First-principles data

compound & space group & case & method & remark & result & lab value \\
\hline
tetragonal ordered Ga$_{0.5}$Al$_{0.5}$P & P$\bar{4}$m2 & - & rVV10 & - & elastic constant C33 123.5 GPa; elastic constant C44 62.50 GPa & - \\
wurtzite ZnS & P63mc & - & PBEsol & - & elastic constant C33 150.4 GPa; elastic constant C44 28.49 GPa; Poisson's ratio (Hill average) 0.311; longitudinal speed of sound in a polycrystal 5.435 km/s; transverse speed of sound in a polycrystal 2.845 km/s; elastic Debye temperature 353.5 K & C33 = 140.8 GPa, C44 = 28.6 GPa, Poisson's ratio = 0.31 (single crystal); ZnS (F-43m): longitudinal speed of sound = 5.398 km/s (295 K, Voigt-Reuss-Hill average of measured elastic constants); ZnS (phase not stated): Debye temperature = 315 K (calorimetric, limit T to 0 K); ZnS (sphalerite, F-43m): transverse speed of sound = 2.56 km/s \\
trigonal ordered Al$_{0.5}$Ga$_{0.5}$N & P3m1 & - & PBE & - & elastic constant C33 368.6 GPa; elastic constant C44 96.92 GPa; Poisson's ratio (Hill average) 0.246; Vickers hardness (empirical estimate) 16.93 GPa; longitudinal speed of sound in a polycrystal 8.486 km/s; transverse speed of sound in a polycrystal 4.924 km/s & - \\
β-Mg$_{3}$As$_{2}$ & - & - & LAK & - & elastic constant C33 105.7 GPa; elastic constant C44 21.55 GPa; Poisson's ratio (Hill average) 0.324; longitudinal speed of sound in a polycrystal 5.069 km/s; transverse speed of sound in a polycrystal 2.587 km/s; elastic Debye temperature 310.9 K & - \\
trigonal Se & P3221 & - & LDA & doubtful: it relaxed to a cell whose proportions differ from the given one's by over 8% & elastic constant C33 116.7 GPa; elastic constant C44 49.32 GPa; Poisson's ratio (Hill average) 0.226 & C33 = 83.6 GPa (at room temperature, on a single crystal), C44 = 14.8 GPa (trigonal, single crystal, 298 K), Poisson's ratio = 0.27 (from measured elastic constants, ultrasonic) \\
trigonal Ge4 Pb1 Si3 & P3m1 & - & GFN1-xTB (tight binding) & - & elastic constant C33 104.1 GPa; elastic constant C44 20.17 GPa & - \\
wurtzite CdS & P6$_{3}$mc & - & PBEsol & - & elastic constant C33 95.45 GPa; elastic constant C44 15.03 GPa; Poisson's ratio (Hill average) 0.371; longitudinal speed of sound in a polycrystal 4.186 km/s; transverse speed of sound in a polycrystal 1.893 km/s; elastic Debye temperature 217.9 K & C33 = 91.83 GPa (B4 (α-ZnS type), 300 K), C44 = 14.7 GPa (hexagonal, single crystal, 293 K, ultrasonic), Poisson's ratio = 0.38 (hexagonal, polycrystal, 293 K), longitudinal speed of sound = 4.47 km/s, transverse speed of sound = 1800 m/s (hexagonal, class 6mm, piezoelectrically stiffened shear mode v4D), Debye temperature = 210 K (300 K) \\
SnSi3 & P3m1 & on the lattice of GeSi3 & LDA & - & elastic constant C33 246.1 GPa; elastic constant C44 36.61 GPa & - \\